Computed values

We ran GGA-PBEsol on V_S^× in a sheet of tin sulfide SnS2 (36-site supercell, μ_Sn at the Sn-rich limit) (remark: doubtful: it includes the strain energy of another functional's geometry) and found that its formation energy is 1.12 eV.

We ran DFT-LDA on Se_Te in tantalum telluride TaTe2 (P63/mmc) (1 of 16 replaced) (remark: doubtful: it includes the strain energy of another functional's geometry) and found that its substitution energy is -0.81 eV.

We ran GGA-PBE on TiO2 (P6222) (remark: doubtful) and found that its hole mass (harmonic mean over directions) is 1.723 m_e. Measurements on TiO2 (anatase, I41/amd) find a hole mass of 0.8 m_e.

When MnReS4 (P-1) is calculated with vdW-DF-C09, the hole mass (harmonic mean over directions) is 1.312 m_e.

We ran GGA-PBEsol on chalcopyrite AgAlSe2 (I-42d) and found that its formation energy is -0.57 eV per atom.

When Co_Ni in B2 AlNi (Pm-3m) (1 of 16 replaced) is calculated with GGA-PBE, the lattice constant a is 2.890 Å, the mean distance from the doped site to its 8 nearest neighbours is 2.496 Å and the change in volume per atom is -0.223 %.

We ran HSE06@PBE on a (110)-oriented B1 KF surface (slab thickness = 3.8 Å) and found that its ionization potential is 7.61 eV. In experiments on KF (Fm-3m), the ionisation energy is 10.44 eV (photoelectric threshold).

We ran HSEsol on NaMnO2 (P-1) and found that its calculated widest gap near the Fermi level is 3.761 eV, its calculated gap between filled and empty levels is 3.761 eV and its largest spin moment on one atom is 3.705 μB. Experimentally, it has an ordered moment of 2.92 μB (for Mn, neutron powder diffraction).

When the (001) surface of scheelite-type BaWO4 (I41/a) (12.9 Å film) is calculated with HSE06@PBE, the ionization potential is 8.14 eV.

When the (010) surface of MoFeAl6 (C2/m) (7.3 Å film) is calculated with EAM (force field), the surface energy is 1.19 J/m².

We ran GGA-PBE on Te_S in a sheet of gallium sulfide GaS (1 of 18 replaced) and found that its substitution energy is 0.78 eV.

We ran WC on a (101) film of Hg (about 12 Å thick) and found that its density of states within about 0.2 eV of the Fermi level is 0.245 states/eV per atom.

We ran r2SCAN meta-GGA on V substituting for Zr in ZrSnS4 (P-3m1) (1 in 4) and found that its calculated gap between filled and empty levels is 0.000 eV.

We ran GGA-PBE on As_Si in manganese silicide MnSi2 (I4/mcm) (1 of 16 replaced) and found that its lattice constant a is 5.689 Å, its lattice constant c is 4.693 Å, its mean distance from the doped site to its 5 nearest neighbours is 2.470 Å and its change in volume per atom is 0.907 %.

We ran optB88-vdW on ZrAsBr (P3m1) and found that its volume is 26.8 Å³ per atom.

We ran GGA-PBEsol on the (010) surface of magnesium zinc oxide Mg2ZnO3 (Immm) (slab thickness = 8.5 Å) and found that its mean distance to the nearest neighbour is 2.098 Å, its distance between the film's outermost nuclei is 6.453 Å and its shortest distance between two atoms is 2.073 Å.

When the cesium palladium fluoride Cs2PdF6 (Fm-3m) is calculated with mBJ, the calculated band gap is 3.89 eV.

When the (11-20) surface of Sr2OS (R-3m) (7.8 Å film) is calculated with PBE0@PBE, the calculated smallest direct gap is 3.955 eV.

We ran GGA-PBEsol on N substituting for S in Cd2SSe (R3m) (1 in 7) and found that its substitution energy is 3.63 eV.

We ran DFT-LDA on a (11-20)-oriented 1T-NiTe2 surface (slab thickness = 9.6 Å) and found that its density of states within about 0.2 eV of the Fermi level is 0.577 states/eV per atom.

We ran PBE+D3(BJ) on As_S (next to 3 Ta) in WTaS2Se2 (P3m1) (1 of 8 replaced) (remark: doubtful: the average over energy may be far from the value at the Fermi level itself, and can even change the other way) and found that its density of states within about 0.4 eV of the Fermi level is 0.374 states/eV per atom.

When a (11-20)-oriented Al2PAs surface (R3m) (slab thickness = 3.9 Å) is calculated with GGA-PBEsol, the surface energy is 0.73 J/m².

When NbMn (Cmmm) is calculated with DFT-LDA (remark: doubtful: it includes the strain energy of another functional's geometry), the formation energy is 0.12 eV per atom.

When K_Ba (9-fold site) in barium titanium platinum oxide Ba4Ti2PtO10 (Cmce) (1 of 8 replaced) is calculated with PBE0 (remark: doubtful: the result may have an error that comes from the set-up or the analysis), the calculated gap between filled and empty levels is 0.000 eV.

When an ultrathin sheet of tantalum molybdenum selenide TaMoSe4 (Cm) (1-layer-thick film) is calculated with PBE+D3(BJ), the cleavage energy is 0.61 J/m².

When a sheet of WMoTe4 (C2/m) (1 layer) is calculated with PBE+D3(BJ), the hole mass (harmonic mean over directions) is 0.555 m_e.

When a sheet of Sb2Se2Te (under +1.5% of biaxial strain in its plane) is calculated with revPBE (remark: doubtful), the ionization potential is 5.01 eV.

We ran DFT-LDA on the (100) surface of hafnium oxide HfO2 (P42/nmc) (slab thickness = 3.6 Å) and found that its electron affinity is 2.69 eV. In experiments on HfO2 (phase not stated), the electron affinity is 2.7 eV.

We ran GGA-PBEsol on the (001) surface of palladium boride Pd3B (Pnma) (slab thickness = 12.1 Å) and found that its mean distance to the nearest neighbour is 2.106 Å, its distance between the film's outermost nuclei is 10.37 Å and its shortest distance between two atoms is 2.018 Å.

We ran DFT-LDA on the (100) surface of MgAlB4 (Immm) (9.1 Å film) and found that its density of states within about 0.2 eV of the Fermi level is 0.188 states/eV per atom.

We ran PET-MAD-S 1.6+D3(BJ) (machine-learned potential) on Ga_Al^× (site 1 of 2) in gallium aluminum phosphide Ga2Al3P5 (Imm2) (vs. pure elements, 30 atoms/cell) and found that its formation energy is 0.40 eV.

When intermetallic Rh3Co2Ni (R32) is calculated with DFT-LDA, the net magnetic moment is 0.88 μB per atom.